First-principles data

| Crystal | Symmetry | Case | Method | Incompressibility [GPa] | measured |
|---|---|---|---|---|---|
| rhombohedral W$_{5}$Mo$_{3}$ | R32 | - | DFT (PBEsol) | 300 | - |
| NaCl-type KI | - | - | DFT (PBEsol) | 12 | bulk modulus = 11.7 GPa (rocksalt, 293 K) |
| rock-salt TiC | Fm-3m | - | DFT (PBEsol) | 267 | bulk modulus = 240 GPa |
| NbAs | I41md | at 10 GPa | DFT (PBEsol) | 220 | NbAs (tetragonal, I41md): bulk modulus = 180 GPa (high-pressure XRD) |
| wurtzite SiC | - | at a pressure of 20 GPa | DFT (PBEsol) | 297 | SiC (β (3C), F-43m) at ambient pressure: bulk modulus = 211 GPa (298 K, from elastic constants) |
| orthorhombic BaBr$_{2}$ | - | - | DFT (PBEsol) | 28 | bulk modulus = 38.6 GPa |
| γ-MoC | - | at a pressure of 5 GPa | PET-OMAD-S (machine-learned potential) | 345 | - |
| rock-salt CaSe | - | at a pressure of 2 GPa | DFT (PBEsol) | 60 | CaSe (Fm-3m) at ambient pressure: bulk modulus = 52 GPa (298 K, isothermal) |
| cubic Y$_{4}$P$_{3}$S | Pm$\bar{3}$m | - | DFT-LDA | 102 | - |
| rhombohedral AlBAs$_{2}$ | R3m | - | DFT (PBEsol) | 90 | - |
| tetragonal AgGaTe$_{2}$ | I$\bar{4}$2d | - | DFT (PBEsol) | 49 | bulk modulus = 35.7 GPa (chalcopyrite) |
| trigonal Ta$_{2}$VNbC$_{2}$ | P3m1 | - | MACE-MPA-0 (machine-learned potential) | 260 | - |
| tetragonal BaAlGe | I4$_{1}$md | - | DFT (PBEsol) | 46 | - |
| trigonal AuAg$_{2}$Sn | P$\bar{3}$m1 | - | DFT (PBEsol) | 100 | - |
| GaBNP | P3m1 | +1.5% biaxial strain in the (0001) plane | DFT (PBEsol) | 150 | - |
| cubic LiHgP | F$\bar{4}$3m | - | PET-OMAD-S (machine-learned potential) | 60 | - |
| monoclinic TaSb$_{2}$ | C2/m | - | DFT (PBEsol) | 114 | bulk modulus = 131.2 GPa (monoclinic, third-order Birch-Murnaghan fit, high-pressure synchrotron XRD) |
| Zn2SSe | P-4m2 | - | DFT (PBEsol) | 72 | - |
| BGaAl2N4 | I-4 | - | DFT (PBEsol) | 231 | - |
| KF | Fm-3m | - | DFT (PBE) | 30 | bulk modulus = 31.7 GPa (295 K, average of room-temperature measurements in Landolt-Börnstein) |
| cubic AgCuAl | F$\bar{4}$3m | - | r2SCAN meta-GGA | 96 | - |
| tetragonal YRu$_{2}$P$_{2}$ | I4/mmm | - | DFT (PBEsol) | 182 | - |
| tetragonal LiTlSe$_{2}$ | I$\bar{4}$2d | - | PET-OMAD-S (machine-learned potential) | 30 | - |
| 2H-SnS$_{2}$ | P$\bar{3}$m1 | -2% biaxial strain parallel to (0001) | PBE+D3(BJ) | 40 | SnS2 (berndtite, P-3m1): bulk modulus = 29 GPa (single crystal, isothermal, linear P-V fit to 5 GPa, static compression) |